With HSE06, we obtain for tetragonal K₂MnV₂O₇ [P4₂/mnm, #136] a calculated min. direct gap of 3.57 eV.
Calculations on Ga4Al2P4S3 [Pmn21] with r2SCANh yield a calculated min. direct gap of 2.52 eV, a calculated band gap with SOC of 2.42 eV, a calculated density of 3.36 g cm⁻³ and an E_compound − E_competing phases of 21 meV/atom.
With r2SCAN, we obtain for cubic DyZrHg₂ [Fm3̄m, #225] a calculated density of 11.67 g cm⁻³, an E_compound − E_competing phases of 83 meV/atom and a density of states at the Fermi level of 0.54 per eV per atom.
With r2SCAN, we obtain for orthorhombic zinc tin phosphide(010) surface [Pna2₁, #33] a γ_surf of 0.73 J/m2.
Calculations on orthorhombic ZnBe₂Se₃ [Imm2, #44] with r2SCAN yield a magnetization M of 0.00 Bohr magnetons per atom.
When BeSiN2 (Pna21) is measured, the volume is 8.36 Å³/atom (diffraction). With r2SCAN+rVV10, we obtain for orthorhombic beryllium silicon nitride [Pca2₁, #29] a V/N of 8.3 Å^3/atom.
Calculations on orthorhombic Ta₃Al₂ [Cmmm, #65] with r2SCAN yield a magnetization M of 0.00 Bohr magnetons per atom.
With r2SCAN, we obtain for rhombohedral Sc₂Os₃Ge [R3̄m, #166] (remark: the magnetic order is undecided) a maximum local magnetic moment of 0.46 μ_B, a μ_0M_s of 0.16 T, an abs((N_↑ − N_↓)/(N_↑ + N_↓)) at EF of 5 % and a ferromagnetic stabilization energy relative to the lowest competing magnetic order of 3 meV per magnetic atom.
Calculations on orthorhombic ordered CuSiAs₁.₅P₀.₅ [Pmn2₁, #31] with r2SCAN yield a √⟨v_F²⟩ of 4.17 10⁵ m/s, an a-axis plasma energy ħω_p of 3.91 eV, an unscreened plasma frequency along b of 2.98 eV and a plasma frequency for light polarized along c of 2.77 eV.
Calculations on cubic cobalt(II) telluride [F4̄3m, #216] with r2SCAN+rVV10 yield a maximum local magnetic moment of 2.17 μ_B, a μ_0M_s of 0.00 T and a ferromagnetic stabilization energy relative to the lowest competing magnetic order of -194.5 meV per magnetic atom.
Calculations on Mg2Ga2(CN2)5 [P-1] with r2SCANh yield a V/N of 12.3 Å^3/atom.
With the Boltzmann equation for a metal (on r2SCAN's electron-phonon coupling, with PBEsol's spin-orbit correction), we obtain for trigonal platinum dibismuthide [P31m, #157] an electronic mean free path ℓ at T = 300 K from r²SCAN, with any spin–orbit coupling correction included of 7.0 nm, a resistivity due to phonon scattering at 300 K, calculated with the r2SCAN functional and any correction for spin-orbit interaction of 74.30 μΩ cm, a ρ(300 K) for 8 nm × 8 nm wire (r2SCAN, SOC-corrected where applicable) of 83.2 μΩ cm, a τ_Drude (300 K, r2SCAN, SOC-corrected where applicable) of 11.3 fs, a ρ_max/ρ_min over crystal directions of 1.47 and a ρel-ph (T = 300 K, lowest-resistivity direction) of 58.35 μΩ cm.
Calculations on tetragonal Sr₂CaAs₂ [I4̄2d, #122] with r2SCAN+rVV10 yield a heat of formation of -1.33 eV/atom.
With r2SCAN+U, we obtain for orthorhombic TlCuO [Cccm, #66] a V/N of 19.7 Å^3/atom.
With r2SCAN, we obtain for triclinic AgHgZnInSeS₃ [P1, #1] a V/N of 24.3 Å^3/atom.
Calculations on cubic MgNi₃O₄ [Pm3̄m, #221] with HSE06 yield a ν of the strongest IR band at the HSE06 level of 395 cm^-1, a band strength A of the most intense infrared absorption with the HSE06 hybrid functional of 4201 km/mol per formula unit, a total IR intensity per unit volume (HSE06) of 62.63 km/mol per Å³, a fraction of the total IR intensity in the strongest line (HSE06) of 92 % and a highest Γ-point phonon frequency without LO–TO splitting (HSE06) of 507 cm^-1.